Calculated properties

At the r2SCAN meta-GGA level, MnBe in P63/mmc shows a largest atomic moment of 3.32 μB, a magnetisation of 0.52 T, a size of the spin polarisation at Fermi level of 19 % and a lead of parallel spins over the best other order of -51 meV per magnetic atom.
At the DD-r2SCANH with spin-orbit coupling level, chalcopyrite magnesium silicon arsenide shows a calculated band gap of 1.95 eV. In experiments on it, the optical gap is 1.83 eV (at an unstated temperature).
According to HSE06 hybrid DFT, HfWO5 in P4/nmm has an energy of formation of -2.69 eV/atom.
At the r2SCANh level, CuFeO(PO4) in C2/c shows a calculated least direct gap of 2.69 eV and a density of 4.47 g/cm³.
According to r2SCAN meta-GGA, tungsten oxytrichloride in P42/mnm has a net moment of 0.00 μB/atom.
At the r2SCAN meta-GGA level, CePd2Al7 in Cmmm shows a density of 5.09 g/cm³, a cohesive energy of 4.26 eV/atom and a states at Fermi level of 0.421 per eV per atom.
At the r2SCAN meta-GGA level, TbCu4Au in F-43m shows an energy of formation of -0.35 eV/atom.
According to r2SCAN+U, Rb4CrO(CO3)2(HCO3) in Pm has a calculated least direct gap of 2.19 eV.
At the r2SCAN+U level, cerium scandate in Pnma shows an energy of formation of -3.90 eV/atom.
At the r2SCAN+rVV10 level, CsMn4P3 in P4/mmm shows a net moment of 0.00 μB/atom.
According to r2SCAN meta-GGA, Tl2FeS5 in C2 has a largest atomic moment of 3.38 μB, a magnetisation of 0.00 T and a lead of parallel spins over the best other order of -436 meV per magnetic atom.
At the r2SCAN meta-GGA level, LiSr2ScSi2 in Pmc21 shows a net moment of 0.00 μB/atom.
According to r2SCAN meta-GGA, LiAlOs2O8 in Cmmm has a net moment of 0.00 μB/atom.
At the GW (G0W0@r2SCAN) level, KMgBi in P4/nmm (start: r²SCAN) shows a calculated band gap of 1.42 eV. As measured, it has a band gap of 0.02 eV (single crystal, 5.2 K, scanning tunnelling spectroscopy).
According to r2SCAN meta-GGA, WIrB in Pnma has a density of 17.95 g/cm³, an energy above competing phases of 128 meV/atom, a cohesive energy of 7.34 eV/atom and a states at Fermi level of 0.23 per eV per atom.
According to r2SCAN meta-GGA, Ta4Fe3 in P6/mmm has a density of 14.12 g/cm³, a cohesive energy of 6.61 eV/atom and a states at Fermi level of 0.726 per eV per atom.